crystal & symmetry & system & method & remark & result & experiment \\
\hline
AgCoF₆ & P1̄, No. 2 & - & B3LYP & - & energy of formation -1.66 eV per atom & - \\
Sr3(BO3)As & P63/mmc & - & AMSET without the carriers' screening of phonons (r2SCAN's bands fitted to HSE06's, with spin-orbit coupling) & - & share of polar phonons in the pure crystal's scattering of holes at 900 K 94 %; ratio of the best axis's peak power factor with holes at 900 K by AMSET to the worst axis's at that doping 8.9; peak power factor with holes at 900 K by AMSET along the best axis 8.1 μW/(cm K²); conductivity with 10¹⁹ holes per cm³ at 900 K by AMSET 1 S/cm; mobility with 10¹⁹ holes per cm³ at 900 K by AMSET 1 cm²/(V s) & - \\
LaCoGe & P4/nmm, No. 129 & - & r2SCAN meta-GGA & - & share of sunlight that a flat surface absorbs 51 %; transmittance of daylight through a film 200 nm thick 0.00 %; plasmonic quality −ε1/ε2 at 555 nm 0.00; reflectance at 555 nm 42 % & - \\
VFe₄Co & P4/mmm, No. 123 & - & phonons alone in PBEsol, with the spins held in order, at 300 K & - & phonon-limited mean free path of electrons at 300 K 17.0 nm; phonon-limited resistivity at 300 K 12.51 μΩ cm & - \\
CaGaTi(PO₄)₃ & R3c, No. 161 & temperature: 300 & DFT (PBEsol) & - & lattice thermal conductivity along c at 300 K by the Boltzmann equation in PBEsol 1.60 W/(m K) & - \\
SrAu₂SiSe₄ & C222₁, No. 20 & - & DD-RSH-CAM with spin-orbit coupling & - & calculated band gap 1.56 eV & - \\
ordered Mg₀.₇₅Zn₀.₂₅Te & I4̄2m, No. 121 & temperature: 300 & r2SCAN+rVV10 & - & lattice thermal conductivity in its best direction at 300 K by the Boltzmann equation in r2SCAN 11.08 W/(m K); mean lattice thermal conductivity with one isotope of each element at 300 K by the Boltzmann equation in r2SCAN 11.37 W/(m K); share of the heat-carrying phonons' scattering that is by four-phonon collisions at 300 K by the Boltzmann equation in r2SCAN 18.7 %; free path beyond which half of the heat is carried at 300 K by the Boltzmann equation in r2SCAN 224.9 nm; lattice thermal conductivity along a at 300 K by the Boltzmann equation in r2SCAN 11.08 W/(m K); lattice thermal conductivity along b at 300 K by the Boltzmann equation in r2SCAN 11.08 W/(m K) & - \\
HfTiSb & I4/mmm & - & r2SCAN meta-GGA & - & redness a* less yellowness b* -6.0 & - \\
Sr₄Ti₃O₁₀ & I4/mmm, No. 139 & - & HSE06 hybrid DFT & - & calculated band gap 3.36 eV & Sr4Ti3O10 (I4/mmm): band gap 3.39 eV (film, 49.3 nm, in the basal plane, ellipsometry and reflectivity) \\
Al4C3 & P63mc & (21-30) surface & r2SCAN meta-GGA & - & surface energy 1.93 J/m² & - \\
B3 beryllium telluride & - & - & r2SCAN, of the electrons alone, at long wavelengths & - & birefringence 0.000; refractive index 2.623 & refractive index 2.65 (at 589 nm) \\
Sr₂Co(SO₃)₃ & P1̄, No. 2 & temperature: 300 & Boltzmann equation in PET-OMat, on a structure that the potential relaxed and DFT didn't & - & mean width of the phonons, as a share of their frequency, at 300 K by the Boltzmann equation in a learned potential 4.95 %; share of the lattice thermal conductivity that is tunnelling between modes at 300 K by the Boltzmann equation in a learned potential 37.20 %; share of the heat-carrying phonons' scattering that is by four-phonon collisions at 300 K by the Boltzmann equation in a learned potential 13.6 %; free path beyond which half of the heat is carried at 300 K by the Boltzmann equation in a learned potential 7.1 nm & - \\
Ti₄CO₅ & C2/m, No. 12 & - & DFT (PBEsol) & - & bulk modulus 145 GPa & - \\
Ag2BeSnS4 & I-42m & (110) surface & r2SCAN+rVV10 & may be polar & surface energy 0.63 J/m² & - \\
ZnTiV(PO₄)₃ & R3c, No. 161 & - & Boltzmann equation in r2SCAN+U & without scattering by spins & ratio of the lattice thermal conductivity in r2SCAN+U at 300 K in the best direction to that in the worst 1.1; lattice thermal conductivity in r2SCAN+U at 300 K in the worst direction 1.70 W/(m K); mean lattice thermal conductivity at 300 K by the Boltzmann equation in r2SCAN+U 1.79 W/(m K) & - \\
MgCu₄In & F4̄3m, No. 216 & - & r2SCAN meta-GGA & - & density 7.66 g/cm³; energy above competing phases -22 meV/atom; cohesive energy 3.40 eV/atom; states at Fermi level 0.43 per eV per atom & - \\
pyrochlore terbium tin oxide & - & - & r2SCAN meta-GGA & without LO-TO splitting & top optical phonon 744 cm⁻¹ & - \\
Ca₂Rh₃Ge & R3̄m, No. 166 & - & isotropic Eliashberg theory in r2SCAN & - & superconducting temperature by isotropic Eliashberg theory 0.2 K & - \\
stannite Cu₂FeSnTe₄ & - & temperature: 300 & Boltzmann equation in the hybrid HSE06 & without scattering by spins & mean lattice thermal conductivity at 300 K by the Boltzmann equation in HSE06 7.64 W/(m K); lattice thermal conductivity in its worst direction at 300 K by the Boltzmann equation in HSE06 7.15 W/(m K); ratio of the best direction's lattice thermal conductivity to the worst's at 300 K by the Boltzmann equation in HSE06 1.10 & - \\
K₂CdSnO₄ & C2, No. 5 & - & r2SCAN meta-GGA & - & shear modulus 16 GPa; Young's modulus 42 GPa & - \\
Ba₂LaAg₅S₆ & C2/m, No. 12 & - & HSE06 hybrid DFT & - & calculated band gap 2.25 eV & - \\
AgIn5Te8 & P-42m & - & DD-RSH-CAM with spin-orbit coupling & - & calculated excess of the least direct gap over the band gap by DD-RSH-CAM 0.00 eV & - \\
InTa₂Se₄ & Imm2, No. 44 & - & r2SCAN meta-GGA & - & spin polarisation of the current, negative for the minority spin 0.00 %; lowest plasma frequency of any direction 0.43 eV; highest plasma frequency of any direction 2.77 eV; resistivity times mean free path 37.4 10⁻¹⁶ Ω m²; resistivity times mean free path, along the best axis 22.7 10⁻¹⁶ Ω m²; resistivity times mean free path, along the worst axis 836.7 10⁻¹⁶ Ω m² & - \\
MgMo₂O₄ & Fd3̄m, No. 227 & - & Boltzmann equation in r2SCAN+U & without scattering by spins & ratio of the best direction's lattice thermal conductivity to the worst's at 300 K by the Boltzmann equation in r2SCAN+U 1.00; lattice thermal conductivity in r2SCAN+U at 300 K in the worst direction 30.8 W/(m K); mean lattice thermal conductivity at 300 K by the Boltzmann equation in r2SCAN+U 30.79 W/(m K) & - \\
GdAl₂₂O₃₄ & P1̄, No. 2 & - & r2SCAN with independent particles and HSE06's gap, at long wavelengths & - & long-wave birefringence by independent particles 0.089; long-wave refractive index by independent particles 1.68 & - \\
Ca₂AlCrO₅ & Ima2, No. 46 & - & r2SCAN meta-GGA & - & energy of formation -3.07 eV per atom & - \\
Li₂AgIn & F4̄3m, No. 216 & - & r2SCAN meta-GGA & - & volume 17.5 Å³ per atom & volume 17.74 Å³/atom (diffraction) \\
HfZr₂N₄ & Cmcm, No. 63 & - & an independent-particle absorption spectrum (r2SCAN, shifted to HSE06's gap) & - & calculated height of the onset of absorption above the band gap 0.78 eV; birefringence at 589 nm 0.635; refractive index at 589 nm 3.40 & - \\
half-Heusler ScRhTe & - & - & r2SCAN meta-GGA & - & density 7.40 g/cm³; energy above competing phases -83 meV/atom; cohesive energy 5.11 eV/atom & - \\
Fe₂Pt & I4₁/amd, No. 141 & (001) surface & r2SCAN meta-GGA & - & surface energy 2.03 J/m² & - \\
Ho₂RuZn₃ & R3̄m, No. 166 & (011̄2) surface & r2SCAN meta-GGA & - & surface energy 1.44 J/m² & - \\
ilmenite TiSnO₃ & - & - & AMSET without the carriers' screening of phonons (r2SCAN's bands fitted to HSE06's, with spin-orbit coupling) & - & share of polar phonons in the pure crystal's scattering of holes at 600 K 96 %; ratio of the best axis's peak power factor with holes at 600 K by AMSET to the worst axis's at that doping 1.7; peak power factor with holes at 600 K by AMSET along the best axis 2.8 μW/(cm K²); conductivity with 10¹⁹ holes per cm³ at 600 K by AMSET 34 S/cm; mobility with 10¹⁹ holes per cm³ at 600 K by AMSET 21 cm²/(V s) & - \\